compound & symmetry & case & experimental value & functional & remark & result \\
\hline
(101) GaPb$_{2}$Sb surface & #122 & - & - & DFT-PBEsol & - & surface energy 0.38 J/m² \\
CoTa$_{3}$ & #223 & - & - & DFT-r2SCAN & - & energy of formation -0.04 eV per atom \\
(150) AuEuHg$_{2}$ surface & #63 & - & - & DFT-r2SCAN & - & work function 3.69 eV \\
pyrochlore yttrium dititanate & - & - & - & the study of doping limits (r²SCAN, against HSE06's band edges) & - & p-type doping limit above the valence-band top 1.56 eV; n-type doping limit below the conduction-band bottom 0.43 eV \\
Fe$_{2}$Ge$_{2}$Th & #139 & - & - & DFT-r2SCAN & - & density 9.21 g/cm³; energy above competing phases -7 meV/atom; cohesive energy 5.03 eV/atom; states at Fermi level 0.35 per eV per atom \\
Ce2Mo2C3 & C2/m & (31-1) surface & - & DFT-r2SCAN & - & adsorption energy of H by r2SCAN -1.06 eV; adsorption energy of OH by r2SCAN -2.232 eV; adsorption energy of H less that of OH by r2SCAN 1.18 eV \\
Gd3InN & Pm-3m & - & - & r²SCAN+rVV10 & - & energy of formation -1.12 eV per atom \\
Fe$_{3}$MnZr$_{2}$ & #166 & - & - & DFT-r2SCAN & - & mean energy of a set of vacancies 3.18 eV \\
In$_{17}$RuSe$_{27}$ & #1 & - & - & DFT-HSE06 & - & calculated band gap 1.23 eV \\
Fe$_{7}$Ni$_{3}$ & #12 & - & - & DFT-r2SCAN & - & density 8.17 g/cm³; energy above competing phases 39 meV/atom; cohesive energy 4.70 eV/atom; states at Fermi level 0.68 per eV per atom \\
bismuth indate & #33 & - & - & r²SCAN+rVV10 & - & electrons' distance to the next band at their edge 0.12 eV; holes' least distance to the next band, among the states near their edge 0.00 eV; hole mass in the lightest direction 2.05 mₑ; hole mass in the heaviest direction 3.96 mₑ; distance from the holes' edge to the other spin's 0.00 eV; holes' distance to the next band at their edge 0.00 eV \\
H$_{4}$Na$_{2}$Ni & #139 & - & - & DFT-r2SCAN & - & density 2.17 g/cm³; energy above competing phases 20 meV/atom; cohesive energy 2.54 eV/atom \\
perovskite lanthanum yttrium oxide & - & - & - & DFT-HSE06 & - & complexity factor of the electrons in HSE06 1.7; electron mass in HSE06, in the lightest direction 2.20 mₑ; electron mass in HSE06, in the heaviest direction 2.53 mₑ; least vertical distance from the electrons' band to the next, near its edge, in HSE06 0.05 eV; assured complexity factor of the electrons in HSE06 1.7; assured density-of-states mass of the electrons in HSE06 3.49 mₑ \\
(11$\bar{2}$0) Co$_{2}$Fe$_{7}$ surface & #164 & - & - & RPBE & - & adsorption energy of O by RPBE -0.636 eV \\
Rb2MoO4 & C2/m & (20-1) surface & - & r²SCAN+rVV10 & - & surface energy 0.30 J/m² \\
(011) Al$_{2}$BaSe$_{2}$Te$_{2}$ surface & #66 & - & - & the study of adsorption in HSE06 (starting from r²SCAN+rVV10's structures) & - & adsorption energy of O by HSE06 0.74 eV; adsorption energy of S by HSE06 0.05 eV; adsorption energy of O less that of S by HSE06 0.69 eV \\
Ta4WGeB2 & I4/mcm & (001) surface & - & DFT-r2SCAN & on the Ta side of (001), with the saddle 0.89 eV below the gas & barrier to splitting gaseous H2O in r2SCAN 0.00 eV \\
Al$_{14}$Mg$_{3}$O$_{24}$ & #8 & - & - & DFT-HSE06 & - & calculated band gap 6.44 eV \\
silicon disulfide & #14 & - & - & DFT-r2SCAN & - & electronic permittivity by r2SCAN 4.36 \\
Tl2Te3 & C2/c & - & band gap 0.68 eV & DFT-HSE06 & - & calculated least direct gap 1.10 eV \\
Cd$_{3}$HgTe$_{4}$ & #115 & - & - & DFT-PBEsol & - & volume 34.2 Å³ per atom \\
Li2Ca6Tl & Fmmm & (010) surface & - & RPBE & - & adsorption energy of N by RPBE -1.44 eV \\
Ag$_{2}$CrF$_{8}$ & #14 & - & - & DFT-HSE06 & - & calculated least direct gap 2.61 eV \\
(021) Cu$_{5}$Y$_{3}$ surface & #63 & - & - & DFT-r2SCAN & - & work function 3.16 eV \\